PBE gives BaGeF6 (R-3m) (+2.4% biaxial strain in the (0001) plane) (remark: without LO-TO splitting) a highest optical phonon frequency at Γ of 584 1/cm.

PET-MAD-S 1.6 (machine-learned potential) gives trigonal MgGeN<sub>2</sub> (P3m1, no. 156) (+1% biaxial strain parallel to (0001), zero out-of-plane strain) (remark: without LO-TO splitting) a highest optical phonon frequency at Γ of 837 1/cm.

Tersoff (force field) predicts that a 2D slab of BN (+2.4% uniaxial strain along the shortest lattice vector) (remark: without LO-TO splitting) has a highest optical phonon frequency at Γ of 1645 1/cm.

As measured, unstrained MgTiO3 (R-3) has a highest zone-centre phonon of 714 cm⁻¹ (powder, 293 K, Raman spectroscopy). r²SCAN gives rhombohedral MgTiO<sub>3</sub> (R-3, no. 148) (lattice fixed to that of CdTiO<sub>3</sub>) (remark: without LO-TO splitting) a highest optical phonon frequency at Γ of 655 1/cm.